Sr2SH2 (I4/mmm, tetragonal) by HSE => calculated band-gap energy 3.6 eV
Zr-Rh-Hg compound Zr2RhHg (P4/mmm, tetragonal) by HSE (remark: doubtful: it relaxed to a cell whose proportions differ from the given one's by over 8%) => calculated band-gap energy 0.0 eV
PtSnS3Se (Pm, monoclinic) by evGW@r2SCAN => calculated band-gap energy 1.9 eV
Ti-V-Ga compound TiV2Ga3 (Cmmm, orthorhombic), -1.2% uniaxial strain parallel to [010] by HSE => calculated band-gap energy 0.0 eV
BiAl2SbTe4 (P2/m, monoclinic) by SCAN => calculated band-gap energy 0.0 eV
Sc-Pd-Al compound Sc2PdAl6 (P-3m1, trigonal) by HSE => calculated band-gap energy 0.0 eV
gallium tin iodide Ga2SnI6 (R3, rhombohedral) by HSE06+D3 => calculated band-gap energy 2.7 eV
orthorhombic AgCNS (Pnnm), -2% biaxial strain in the (001) plane by M05-2X => calculated band-gap energy 6.0 eV; vs experiment: AgCNS (C2/c): band gap 3.4 eV (powder, nanostructure, diffuse reflectance)